DFT results

When 4H-zinc monosulfide (under biaxial strain of -2.25% in the (0001) plane) is calculated with HSE06, the theoretical bandgap is 3.22 eV. In the lab, unstrained ZnS (4H, P63mc) shows a band gap of 3.85 eV. When beta-gallium monosulfide [P63/mmc, no. 194] (under biaxial strain of +2% in the (0001) plane) is calculated with LDA (VWN), the theoretical bandgap is 0.87 eV. Experiment gives unstrained GaS (P63/mmc) a band gap of 2.5 eV. When Sn2GeSiO8 [Pmmm] (+0.8% uniaxial strain along [100]) is calculated with PBE, the theoretical bandgap is 0.87 eV. We ran MS2 on NbB2 (niobium diboride) [P6/mmm, no. 191] (under 16 GPa) and found that its theoretical bandgap is 0.00 eV. In experiments on NbB2 (AlB2 type, P6/mmm) at ambient pressure, the band gap is 0 eV (a metal, no gap). When Y2ScInN4 [R-3m] is calculated with PBEsol, the theoretical bandgap is 0.76 eV. We ran HSE06@PBE on BiOF (bismuthyl fluoride) [R-3m, no. 166] (under biaxial strain of -3.6% in the (0001) plane) and found that its theoretical bandgap is 4.06 eV. Experimentally, unstrained BiOF (P4/nmm) has a band gap of 3.4 eV. When Ge2As2Te5 [P-3m1, no. 164] is calculated with MS2, the theoretical bandgap is 0.34 eV. When Ga2NP [P-4m2] is calculated with HSE06, the theoretical bandgap is 0.34 eV. We ran PBEsol on TiO2 (titanium(IV) oxide) [Pnma, no. 62] ([100], [010] shear strain component = +2.25%) and found that its theoretical bandgap is 3.09 eV. In experiments on unstrained TiO2 (phase not stated), the band gap is 3.1 eV (approximate). We ran WC on In2AlN3 (indium aluminum nitride) [C2/m, no. 12] and found that its theoretical bandgap is 0.63 eV. We ran PBEsol on Ti3Mo3Si5 (titanium molybdenum silicide) [Cm, no. 8] (under 6 GPa) and found that its theoretical bandgap is 0.00 eV. When InGaO3 (indium gallium oxide) [C2/m, no. 12] is calculated with TPSS, the theoretical bandgap is 1.56 eV. In the lab, it shows a band gap of 3.3 eV (β-Ga2O3 type, approximate). We ran PBE on PdPt3Ge2Si2 [Pm, no. 6] (in the PdNi3Ge2Si2 lattice) and found that its theoretical bandgap is 0.00 eV. We ran PBEsol on rock-salt stannous selenide (in the PbSe lattice) and found that its theoretical bandgap is 0.00 eV. As measured, unstrained SnSe (orthorhombic GeSe-type, Pnma) has a band gap of 0.92 eV. We ran HSE06@PBE on ZnSe (zinc monoselenide) and found that its theoretical bandgap is 2.37 eV. In the lab, it shows a band gap of 2.67 eV (zincblende). When Cs2HfF6 (caesium hexafluorohafnate) [P-3m1, no. 164] is calculated with revTPSS, the theoretical bandgap is 7.83 eV. We ran PW91 on Rb2Se (dirubidium selenide) [P63/mmc, no. 194] (under 0.5 GPa) and found that its theoretical bandgap is 1.57 eV. When SnSrHf2O6 [Pmm2] is calculated with PBEsol, the theoretical bandgap is 3.08 eV. We ran PBE+SOC on B2 nickel monoaluminide and found that its theoretical bandgap is 0.00 eV. In experiments on it, the band gap is 0 eV (CsCl structure, metallic, no gap). We ran PBE on Co2C (dicobalt carbide) [Pnnm, no. 58] (under biaxial strain of +2.4% in the (001) plane) and found that its theoretical bandgap is 0.00 eV. When ordered AlP0.5As0.5 [Cm, no. 8] is calculated with PBE, the theoretical bandgap is 1.44 eV. We ran r2SCAN on SnMoS4 (tin molybdenum sulfide) [P-6m2, no. 187] and found that its theoretical bandgap is 0.21 eV. We ran HSE06@PBE on zabuyelite (dilithium carbonate) [C2/c, no. 15] and found that its theoretical bandgap is 7.23 eV. In experiments on it, the optical gap is 7.5 eV (roughly, between 7.1 and 7.6 eV by the onset's assumed shape, at 295 K, by reflection electron energy loss spectroscopy). We ran PBE+D3(BJ) on HfPtS4 [P2/m] (+1.6% biaxial strain in the (001) plane) and found that its theoretical bandgap is 0.65 eV. We ran rev-vdW-DF2 on Ni2Ge [P63/mmc] and found that its theoretical bandgap is 0.00 eV. We ran PBEsol on CsTiOSe [Pmm2, no. 25] and found that its theoretical bandgap is 0.00 eV. When KBeSb (potassium beryllium antimonide) [P63/mmc, no. 194] is calculated with PBEsol, the theoretical bandgap is 0.72 eV. We ran GW (G₀W₀@PBE) on B2 rubidium bromide and found that its theoretical bandgap is 6.59 eV. When RbBr (Fm-3m) is measured, the band gap is 7.7 eV (single crystal). We ran r2SCAN on Ti8Mo4CN3 [P-3m1, no. 164] (under 4 GPa) and found that its theoretical bandgap is 0.00 eV. We ran LAK on ordered Cd0.875Mg0.125Se [P3m1, no. 156] and found that its theoretical bandgap is 1.56 eV. We ran PBEsol on PdNi intermetallic [R-3m, no. 166] (+2% (0001) biaxial strain, out-of-plane dimension fixed) and found that its theoretical bandgap is 0.00 eV. When Sc2YAlO6 (scandium yttrium aluminum oxide) [P-6m2, no. 187] (under 16 GPa) is calculated with HSE06, the theoretical bandgap is 5.27 eV.